Computed values

Q: What does PBEsol give for the (111) surface plane of face-centered cubic Cd (film thickness 7.6 Å)?
A: The calculated band gap E$_g$ is 0.00 eV.
Experiment gives bulk Cd (phase not stated) a band gap of 0 eV (metallic, no gap).

Task: estimate the PBEsol result for Sn$_{\mathrm{As}}$ in gray As [R$\bar{3}$m] (1 of 32 replaced).
Answer: lattice parameter a 3.787 Å, length of lattice vector c 10.17 Å, average of the 3 shortest interatomic distances from the doping site 2.689 Å and volume change per atom 0.562 %

Q: What does r2SCAN give for Ga substituting for Pb in Sn2PbSi [P21/m] (1 in 8)?
A: The lattice parameter a is 7.820 Å, the lattice constant b is 4.427 Å, the length of lattice vector c is 7.832 Å, the average of the 4 shortest interatomic distances from the doping site is 2.610 Å and the volume change per atom is -2.066 %.

Task: estimate the rev-vdW-DF2 result for monoclinic SnGeSe$_2$ [P2$_1$/m] (remark: doubtful: the k-points may have missed a band edge, or a crossing of bands).
Answer: calculated band gap E$_g$ 0.55 eV

Task: estimate the PET-OMat-S (machine-learned potential) result for orthorhombic VW$_2$CN$_2$ [Amm2].
Answer: lowest optical-branch frequency at the BZ center (negative for an imaginary mode) 124.8 1/cm

Task: estimate the PBEsol result for the (010) surface plane of orthorhombic FeB$_4$ (film thickness 5.3 Å) (remark: doubtful).
Answer: surface energy γ 4.11 J/m2

Task: estimate the PBE+D3(BJ) result for a sheet of SnSSe [Cm] (2 layers).
Answer: cleavage energy E$_{cl}$ 0.35 J/m2

Task: estimate the PBE result for monoclinic MnCdV$_2$O$_7$ [C2].
Answer: volume per atom 13.6 Å³/atom

Q: What does TPSS give for monoclinic GaAl$_5$P$_2$As$_4$ [Cm]?
A: The calculated band gap E$_g$ is 1.48 eV.

Q: What does r2SCAN give for MgGeAs2 [I-42d]?
A: The volume per atom is 24.6 Å³/atom.

Task: estimate the LDA result for hexagonal Y$_3$Ag$_3$PbSi$_2$ [P$\bar{6}$] (remark: doubtful: it includes the strain energy of another functional's geometry).
Answer: E$_{mix}$ (ref. YAgPb and YAgSi, both P$\bar{6}$2m) 24.56 meV atom⁻¹

Q: What does r2SCAN give for neutral B$_{\mathrm{i}}$ in orthorhombic MgAl$_2$ [Cmmm] (supercell size: 36 atoms)?
A: The largest displacement of a host atom is 0.235 Å.

Task: estimate the PBEsol+D3(BJ) result for a freestanding sheet of 6H-CdI$_2$ [P3m1] (3 monolayers).
Answer: calculated direct band gap 2.344 eV
As measured, CdI2 (P63mc) has a smallest direct gap of 3.8 eV (at an unstated temperature, by optical reflectivity, on a single crystal).

Task: estimate the PBE result for the (110) surface plane of monoclinic W$_2$Mo$_5$ [C2/m] (film thickness 8.7 Å).
Answer: work function 4.37 eV

Task: estimate the LDA result for the (11-20) surface of AlBAs2 [R3m] (9.1 Å film).
Answer: nearest-neighbor distance averaged over all atoms 2.132 Å, film thickness (nucleus to nucleus) 8.253 Å and shortest interatomic distance 2.029 Å

Q: What does PBEsol give for the (111) surface plane of cubic CdF$_2$ (film thickness 19.0 Å)?
A: The ionization potential is 8.21 eV.
When CdF2 (Fm-3m) is measured, the ionisation energy is 11.7 eV (photoemission threshold, UPS).

Q: What does PBEsol give for tetragonal Ag$_2$CoSn [P4/nmm]?
A: The calculated band gap E$_g$ is 0.00 eV.

Q: What does LDA give for As$_{\mathrm{O}}$ (next to 1 Al and 2 Nb) in orthorhombic AlNbO$_4$ [Cmmm] (1 of 16 replaced)?
A: The substitution energy E$_{sub}$ is 8.53 eV.

Q: What does PBEsol give for the (110) surface plane of zinc-blende TaC (film thickness 8.4 Å) (remark: doubtful: it includes the strain energy of another functional's geometry)?
A: The surface energy γ is 2.58 J/m2.
Experiment gives TaC (phase not stated) a mean surface energy of 1.29 J/m² (1373 K).

Q: What does PBE give for the (11$\bar{2}$0) surface plane of hexagonal MoP (film thickness 8.1 Å)?
A: The nearest-neighbor distance averaged over all atoms is 2.420 Å, the film thickness (nucleus to nucleus) is 6.740 Å and the shortest interatomic distance is 2.386 Å.

Q: What does WC give for MgZn3S4 [P-43m]?
A: The volume per atom is 20.0 Å³/atom.

Task: estimate the PBEsol+D3 result for tetragonal CuBiOTe [P4/nmm] (remark: doubtful).
Answer: average DOS within approximately ±0.2 eV of the Fermi level 0.082 states/eV per atom

Q: What does PBE+D3 give for α-quartz GeO$_2$?
A: The calculated band gap E$_g$ is 3.52 eV.
When it is measured, the band gap is 6.6 eV (hexagonal, quartz type).

Q: What does PBEsol give for cubic CoAu$_3$ [Pm$\bar{3}$m] (remark: not the ground state)?
A: The magnetic moment per atom is 0.38 Bohr magnetons per atom.